Computed values

According to HSE06 hybrid DFT, Be$_{8}$Si$_{7}$CAs$_{4}$P$_{12}$ in P1 has a volume of 17 Å³/atom.
At the r2SCAN+rVV10 level, Mg(OTf)2 in R$\bar{3}$ shows a volume of 13 Å³/atom.
According to r2SCAN meta-GGA, the strontium iron tungsten oxide Sr$_{12}$FeW$_{8}$O$_{36}$ in P$\bar{1}$ (no spin) has a volume of 13 Å³/atom.
At the r2SCAN+rVV10 level, monoclinic CeBi3Se6 in P21/m, No. 11 shows a volume of 29 Å³/atom.
According to r2SCANh, Sr24Sb7(BO3)8As in P-3m1 has a volume of 21 Å³/atom.
According to rev-vdW-DF2, K$_{2}$AuZn intermetallic in R3m has a volume of 38 Å³/atom.
At the HSE06 hybrid DFT level, Sr$_{2}$GaGeP in Cmc2$_{1}$ shows a volume of 27 Å³/atom.
At the DFT-LDA level, titanium monosulphide in P$\bar{6}$m2 shows a volume of 14 Å³/atom. Measurements on TiS (R-3m) find a volume of 14.86 Å³/atom (diffraction).
At the r2SCAN meta-GGA level, ordered Sr$_{0.5}$Ca$_{0.5}$Al$_{2}$ in F$\bar{4}$3m shows a volume of 22 Å³/atom.
At the r2SCAN+rVV10 level, TeSO$_{4}$ in Cc shows a volume of 14 Å³/atom.
According to r2SCAN meta-GGA, In24PaV7O56 in Fmm2 has a volume of 12 Å³/atom.
At the HSE06+D3 level, Yb3Al5O12 in Ia-3d shows a volume of 10 Å³/atom. Experiment gives it a volume of 10.61 Å³/atom (293 K, diffraction).
At the HSE06 hybrid DFT level, β-zinc pyrovanadate in C2/m shows a volume of 13 Å³/atom. Experiment gives it a volume of 12.71 Å³/atom (diffraction).
At the r2SCAN meta-GGA level, Tm4Ga3Si in Pmm2 shows a volume of 22 Å³/atom.
At the r2SCAN+rVV10 level, the magnesium palladium antimonide Mg$_{3}$Pd$_{4}$Sb in R$\bar{3}$m shows a volume of 16 Å³/atom.
According to r2SCAN meta-GGA, the scandium aluminum antimonide Sc$_{32}$AlSb$_{31}$ in Im$\bar{3}$m has a volume of 24 Å³/atom.
According to r2SCAN meta-GGA, the thulium tungsten carbide TmWC$_{2}$ in Pnma has a volume of 13 Å³/atom.
At the r2SCAN+rVV10 level, CaMgGeO$_{4}$ in Pnma shows a volume of 13 Å³/atom.
According to r2SCAN meta-GGA, the chromium rhodium arsenide CrRhAs in P$\bar{6}$2m has a volume of 15 Å³/atom. When it is measured, the volume is 14.58 Å³/atom (diffraction).
According to r2SCAN meta-GGA, CaPdSn$_{2}$ intermetallic in Cmcm has a volume of 23 Å³/atom.
According to r2SCANh, TlCu23Ta8Se32 in P-42m has a volume of 24 Å³/atom.
According to HSE06+D3, the calcium cadmium phosphide Ca$_{2}$CdP$_{2}$ in Cmc2$_{1}$ has a volume of 22 Å³/atom. Experimentally, Ca2CdP2 (Cmc21) has a volume of 23.95 Å³/atom (296 K, diffraction).
At the r2SCAN+rVV10 level, Cu$_{2}$SiTe$_{3}$ in Cc shows a volume of 26 Å³/atom.
According to r2SCAN meta-GGA, GdAuAl$_{2}$ intermetallic in Cmcm has a volume of 20 Å³/atom.
According to r2SCAN meta-GGA, TaMnCo$_{4}$ intermetallic in F$\bar{4}$3m has a volume of 12 Å³/atom.
According to r2SCAN+rVV10, Cd2SnSiAs4 in I-4 has a volume of 26 Å³/atom.
At the HSE06 hybrid DFT level, barium superoxide in P$\bar{1}$ shows a volume of 17 Å³/atom.
According to r2SCAN meta-GGA, the bismuth nickel oxide BiNi$_{4}$O$_{8}$ in R$\bar{3}$m has a volume of 12 Å³/atom.
According to SCAN, Hg2BeTe3 in Cmc21 has a volume of 30 Å³/atom.
At the HSE06 hybrid DFT level, ordered Ba$_{0.2}$Sr$_{0.8}$O in R$\bar{3}$m shows a volume of 18 Å³/atom.
According to HSE06 hybrid DFT, jeppeite (potassium hexatitanate) has a volume of 13 Å³/atom. Experiment gives it a volume of 12.73 Å³/atom (diffraction).
According to r2SCAN meta-GGA, Ac$_{2}$ZnIn intermetallic in Fm$\bar{3}$m has a volume of 33 Å³/atom.